Computed values

When Ti4SiC3 (space group #166) is calculated with r²SCAN with the coupling to phonons, the Sommerfeld constant γ from r2SCAN is 3.98 mJ/(mol K²).

Measurements on CoO2 (Cm) find a volume of 10.12 Å³/atom (diffraction). We ran r²SCAN on cobalt(IV) oxide (space group #58) and found that its average volume per atom is 8.4 Å3/atom.

We ran r²SCAN+U on MgWOF5 (space group P4) and found that its bulk modulus is 46 GPa.

We ran scattering in proportion to the density of states in r²SCAN on PbSn2GeTe4 (space group #8) (temperature: 600, doping: 19) and found that its thermopower at n = 10¹⁹ cm⁻³ and T = 600 K with a scattering rate proportional to the density of states is -211 uV/K and its Seebeck coefficient α at nh = 10¹⁹ cm⁻³ and T = 600 K with relaxation time τ ∝ 1/DOS is 175 uV/K.